Simulation summary

WMoS4 in P-6m2, -3% uniaxial strain along [11-20], other dimensions held | rev-vdW-DF2 | calculated direct gap Eg,dir 1.690 eV; vs observed: unstrained Mo0.5W0.5S2 (alloy, P63/mmc): smallest direct gap = 1.86 eV (300 K, A exciton transition energy, exciton binding not added)
MgAg₂GeSe₄ in #121 | GW (G0W0@r²SCAN) | calculated direct gap Eg,dir 1.265 eV
GaSBr in #31 | HISS | calculated direct gap Eg,dir 3.940 eV
RbSnSb in P3m1 | PBEsol+D3 | calculated direct gap Eg,dir 0.383 eV
alpha-NaFeO2-type SrHfN₂ | HSE06 | calculated direct gap Eg,dir 1.822 eV
RbN₃ in #140, on the lattice of KN3 | DD-RSH-CAM | calculated direct gap Eg,dir 7.748 eV
CdMg₃Te₄ in #160 | HSE06 | calculated direct gap Eg,dir 2.474 eV; vs observed: CdMg3Te4 (alloy, F-43m): band gap = 2.8 eV (film)
InGaZnO₄ in #160 | PBEsol | calculated direct gap Eg,dir 1.172 eV; vs observed: InGaZnO4 (R-3m): band gap = 3.5 eV (single crystal)
MgCd₃Se₄ in #215, on the lattice of MgCd3S4 | HSE06 | calculated direct gap Eg,dir 2.457 eV
LuH2Se2Cl in P21/m | HSE06 | calculated direct gap Eg,dir 2.756 eV
HfZrS₄ in #10, -1% uniaxial strain along [010] | TASK | calculated direct gap Eg,dir 1.794 eV
rock salt SrS in #225, -0.8% uniaxial strain along [111] | AM05 | calculated direct gap Eg,dir 2.921 eV; vs observed: unstrained SrS (NaCl type, Fm-3m): smallest direct gap = 4.83 eV (single crystal, 2 K, direct gap at X point)
BaZrF₆ in #225 | DD-RSH-CAM | calculated direct gap Eg,dir 13.86 eV
SrHfF₆ in #225 | HSE06 | calculated direct gap Eg,dir 9.282 eV
Al₄GaP₄As in #44 | optB88-vdW | calculated direct gap Eg,dir 1.682 eV
BiSbSTe2 in Cm, +1% uniaxial strain along [010] | HSE06+D3(BJ) | calculated direct gap Eg,dir 0.746 eV